Computed values

formula  space group  case  theory  remark  result  experimental value
white tin (Sn)  -  -  PBEsol  -  DOS near E_F (about ±0.4 eV) 0.472 states/eV per atom  -
IrCo3Si8 (iridium cobalt silicide)  No. 65  -  SevenNet-0 (machine-learned potential)  -  ΔH_f -0.46 eV/atom  -
intermetallic CaIn  No. 221  -  r2SCAN  doubtful  DOS near E_F (about ±0.2 eV) 0.453 states/eV per atom  -
C4Si  No. 160  -2% isotropic strain within the (0001) plane  GFN1-xTB (tight binding)  -  E(ε) − E(0) 14.70 meV/atom; mean in-plane stress (negative in compression) -16.01 GPa  -
Sr2ZrTiO6 (strontium zirconium titanium oxide)  No. 87  +0.75% isotropic strain within the (100) plane  PBE  -  theoretical energy gap 2.69 eV  -
Mo2S2SeTe  -  isolated sheet  PBE  -  ΔH_f -0.65 eV/atom  -
MgV3Mn4O12 (magnesium vanadium manganese oxide)  No. 148  -  PBE+U  -  lattice parameter a 10.64 angstrom; length of lattice vector c 6.500 angstrom  -
Hf5Al2C3 (hafnium aluminum carbide)  No. 166  -  SevenNet-l3i5 (machine-learned potential)  -  ΔH_f -0.79 eV/atom  -
Pt3Ge (platinum germanide)  No. 225  at 15 gigapascals  rVV10  -  cell volume per atom 15.2 Å^3/atom  -
PTe2TiZr  -  isolated sheet  PBEsol  -  DOS near E_F (about ±0.2 eV) 0.473 states/eV per atom  -
intermetallic Fe2CoNi  No. 123  uniaxially strained by +1% along [001], zero transverse strain  PET-OMat-S (machine-learned potential)  -  E(ε) − E(0) 0.788 meV/atom; uniaxial stress (tension positive) 2.204 GPa  -
tetragonal O3PbTi  -  -1% isotropic strain within the (001) plane  PBE  -  cell volume per atom 14.0 Å^3/atom  unstrained O3PbTi (P4mm): volume = 12.63 Å³/atom (diffraction)
AlB2-type YB2  P6/mmm  -  PBEsol  -  single-crystal elastic constant C13 88.38 GPa; single-crystal elastic constant C33 346.9 GPa; single-crystal elastic constant C44 171.8 GPa; isotropic Poisson ratio (VRH) 0.147; polycrystalline longitudinal elastic wave velocity v_l 8.630 km s⁻¹; v_t (polycrystal) 5.550 km s⁻¹  -
intermetallic HfTa2  No. 227  same cell size and shape as HfV2  PBEsol  -  total density of states (TDOS) at E_F 1.635 states/eV per atom  -
Ba2ZrPbO6 (barium zirconium lead oxide)  No. 123  -  r2SCAN  -  cell volume per atom 15.3 Å^3/atom  -
Ge3N8Si3  No. 159  +2% isotropic strain within the (0001) plane  r2SCAN  -  cell volume per atom 11.7 Å^3/atom  -
AsB2N  No. 12  -3% isotropic strain within the (001) plane  rVV10  -  longest N–neighbour distance in the first coordination sphere 1.511 angstrom; strain along the (001) plane normal 0.655 %  -
intermetallic WCo4Ni3  No. 115  -  PET-OMat-S (machine-learned potential)  -  compression modulus 207 GPa  -
MoS2Se2Ta  No. 187  -  PBE  -  DOS near E_F (about ±0.2 eV) 0.441 states/eV per atom  -
TiCrN2  P3m1  -1.5% uniaxial strain along [0001]  PBE  -  net spin moment 0.54 Bohr magnetons per atom  -
intermetallic Co3Pd2Ni2  No. 160  +0.8% isotropic strain within the (0001) plane  PBE  -  lattice parameter a 2.637 angstrom; length of lattice vector c 43.63 angstrom; D_calc 9.617 g/cm³; nearest-neighbor distance averaged over all atoms 2.538 angstrom; shortest Pd nearest-neighbour distance 2.637 angstrom; longest Pd–neighbour distance in the first coordination sphere 2.663 angstrom  -
Heusler TiCo2Sn  Fm-3m  at 3 GPa  PBE  doubtful  DOS near E_F (about ±0.2 eV) 0.309 states/eV per atom  -
Ru2Ni2CuAl5  P2/m  -  rev-vdW-DF2  doubtful: it includes the strain energy of another functional's geometry  ΔH_f -0.61 eV/atom  -
CuAgTa2O6 (copper silver tantalum oxide)  No. 155  -  PBEsol  -  hole eff. mass (directional harmonic avg.) 3.010 m_e  -